{"compound": "CdO₆PbS₂", "space_group": "Pm", "method": "GGA-PBEsol", "lattice constant a [Å]": 4.363, "lattice constant b [Å]": 5.236, "lattice constant c [Å]": 6.210, "density [g/cm³]": 5.918, "mean distance to the nearest neighbour [Å]": 1.731, "β of the conventional cell [°]": 108.4}
{"compound": "ordered BiAl₀.₅Ga₀.₅O₃", "space_group": "R3", "method": "GGA-PBEsol", "lattice constant a [Å]": 5.439, "lattice constant c [Å]": 13.44, "density [g/cm³]": 8.838, "mean distance to the nearest neighbour [Å]": 1.997, "mean distance from Bi to its 6 nearest neighbours [Å]": 2.398}
{"compound": "moissanite-6H (carborundum)", "system": "B(Si) (site 3 of 3), 1 in 24", "method": "GGA-PBE", "lattice constant a [Å]": 3.086, "lattice constant c [Å]": 15.16, "mean distance from the doped site to its 4 nearest neighbours [Å]": 1.771, "change in volume per atom [%]": -1.370}
{"compound": "ordered W₀.₅Mo₀.₅PCl", "space_group": "P3m1", "system": "O(Cl) (next to 3 Mo), 1 in 8", "method": "PBE+D3(BJ)", "lattice constant a [Å]": 3.115, "lattice constant c [Å]": 12.30, "mean distance from the doped site to its 3 nearest neighbours [Å]": 2.044, "change in volume per atom [%]": -1.201}
{"compound": "CuGa₂N₄Si", "space_group": "P6̄m2", "system": "Sb(Si), 1 in 4", "method": "GGA-PBEsol", "lattice constant a [Å]": 3.231, "lattice constant c [Å]": 9.412, "mean distance from the doped site to its 5 nearest neighbours [Å]": 2.059, "change in volume per atom [%]": 3.361}
{"compound": "ordered Cd₀.₂₅Zn₀.₇₅Se", "space_group": "Pmm2", "system": "I(Se) (next to 4 Zn), under +1.2% of biaxial strain in the (100) plane ({110} on the underlying cubic axes), 1 in 16", "method": "GGA-PBE", "lattice constant a [Å]": 4.163, "lattice constant b [Å]": 8.386, "lattice constant c [Å]": 5.931, "mean distance from the doped site to its 4 nearest neighbours [Å]": 2.889, "change in volume per atom [%]": 2.128}
{"compound": "Mg₃S₂Te", "space_group": "P3m1", "system": "Sb(Mg) (next to 1 S and 3 Te), 1 in 12", "method": "r²SCAN", "lattice constant a [Å]": 4.164, "lattice constant c [Å]": 10.67, "mean distance from the doped site to its 4 nearest neighbours [Å]": 2.998, "change in volume per atom [%]": 2.530}
{"compound": "ordered CuAl₀.₅Ga₀.₅O₂", "space_group": "P3̄m1", "method": "GGA-PBEsol", "lattice constant a [Å]": 2.912, "lattice constant c [Å]": 11.37}
{"compound": "Janus SSeSn", "space_group": "P3m1", "system": "under +0.8% of biaxial strain in the (0001) plane", "method": "PBE+D3(BJ)", "lattice constant a [Å]": 3.784, "lattice constant c [Å]": 5.840}
{"compound": "tantalum monoarsenide", "space_group": "P6₃/mmc", "method": "GGA-PBEsol", "lattice constant a [Å]": 3.341, "lattice constant c [Å]": 7.025, "density [g/cm³]": 12.51, "mean distance to the nearest neighbour [Å]": 2.609, "mean distance from As to its 6 nearest neighbours [Å]": 2.609}
{"compound": "AlGaInN₃", "space_group": "Cm", "system": "Cd(In) (site 2 of 2), 1 in 6", "method": "GGA-PBE", "lattice constant a [Å]": 12.29, "lattice constant b [Å]": 3.265, "lattice constant c [Å]": 7.841, "mean distance from the doped site to its 4 nearest neighbours [Å]": 2.242, "change in volume per atom [%]": 0.165}
{"compound": "GaZr₂", "space_group": "I4/mcm", "method": "r²SCAN", "lattice constant a [Å]": 6.701, "lattice constant c [Å]": 5.439, "density [g/cm³]": 6.858, "mean distance to the nearest neighbour [Å]": 2.826, "mean distance from Zr to its 5 nearest neighbours [Å]": 2.887, "measured": "a = 6.712, c = 5.443 Å (CuAl2 type)"}
{"compound": "Ruddlesden–Popper FFeO₃Sr₂", "method": "GGA-PBE", "lattice constant a [Å]": 3.873, "lattice constant c [Å]": 13.36, "measured": "a = 3.866, c = 13.177 Å"}
{"compound": "cotunnite-type CaH2", "space_group": "Pnma", "system": "La substituting for Ca, 1 in 8", "method": "GGA-PBEsol", "lattice constant a [Å]": 5.798, "lattice constant b [Å]": 3.608, "lattice constant c [Å]": 6.735, "mean distance from the doped site to its 9 nearest neighbours [Å]": 2.416, "change in volume per atom [%]": 2.840}
{"compound": "Rb2Sn2O3", "space_group": "R-3m", "method": "DFT-LDA", "lattice constant a [Å]": 6.016, "lattice constant c [Å]": 14.49, "density [g/cm³]": 5.005, "mean distance to the nearest neighbour [Å]": 2.309, "mean distance from Rb to its 6 nearest neighbours [Å]": 2.991, "measured": "a = 6.086, c = 15.101 Å (diffraction)"}
{"compound": "GaInO₃", "space_group": "R3", "system": "Zn(In) (3-fold site), 25% Zn", "method": "GGA-PBEsol", "lattice constant a [Å]": 5.296, "lattice constant c [Å]": 13.98, "mean distance from the doped site to its 3 nearest neighbours [Å]": 1.968, "change in volume per atom [%]": -2.128}
{"compound": "TaW", "space_group": "Cmmm", "method": "GGA-PBEsol", "lattice constant a [Å]": 3.206, "lattice constant b [Å]": 4.573, "lattice constant c [Å]": 4.508, "density [g/cm³]": 18.33, "mean distance to the nearest neighbour [Å]": 2.766, "shortest distance between two atoms [Å]": 2.766}
{"compound": "ordered Ba₀.₅Sr₀.₅TiO₃", "space_group": "Pmm2", "method": "GGA-PBEsol", "lattice constant a [Å]": 3.923, "lattice constant b [Å]": 7.842, "lattice constant c [Å]": 3.970}
{"compound": "Ba₂BiSb₂", "space_group": "Immm", "method": "GGA-PBEsol", "lattice constant a [Å]": 4.778, "lattice constant b [Å]": 7.501, "lattice constant c [Å]": 9.987, "density [g/cm³]": 6.747, "mean distance to the nearest neighbour [Å]": 3.310, "shortest distance between two atoms [Å]": 3.065, "measured": "a = 4.803, b = 7.688, c = 9.9 Å (293 K, diffraction, on the paper's own axes)"}
{"compound": "Ag₂CuSn", "space_group": "Pmn2₁", "method": "GGA-PBEsol", "lattice constant a [Å]": 4.603, "lattice constant b [Å]": 4.979, "lattice constant c [Å]": 5.858, "density [g/cm³]": 9.847, "mean distance to the nearest neighbour [Å]": 2.806, "shortest distance between two atoms [Å]": 2.797}
{"compound": "ordered ScIn₀.₅Al₀.₅O₃", "space_group": "R3", "system": "Er(Sc) (site 2 of 2), 1 in 8", "method": "GGA-PBEsol", "lattice constant a [Å]": 5.250, "lattice constant c [Å]": 14.02, "mean distance from the doped site to its 6 nearest neighbours [Å]": 2.237, "change in volume per atom [%]": 1.142}
{"compound": "ClGaTe", "space_group": "Pnnm", "method": "r2SCAN+D3(BJ)", "lattice constant a [Å]": 5.849, "lattice constant b [Å]": 14.43, "lattice constant c [Å]": 4.089, "density [g/cm³]": 4.480, "mean distance to the nearest neighbour [Å]": 2.335, "mean spacing of the layers [Å]": 7.214, "measured": "a = 5.852, b = 14.466, c = 4.082 Å (diffraction, on the paper's own axes); ClGaTe (phase not stated): density = 4.17 g/cm³"}
{"compound": "ordered Sr₀.₅Ca₀.₅TiO₃", "space_group": "I4̄2m", "system": "Na(Ca), 1 in 4", "method": "r²SCAN", "lattice constant a [Å]": 5.449, "lattice constant c [Å]": 7.800, "mean distance from the doped site to its 8 nearest neighbours [Å]": 2.674, "change in volume per atom [%]": 0.273}
{"compound": "C₂HfN₃Zr₄", "space_group": "Cm", "method": "GGA-PBE", "lattice constant a [Å]": 10.87, "lattice constant b [Å]": 3.276, "lattice constant c [Å]": 8.028}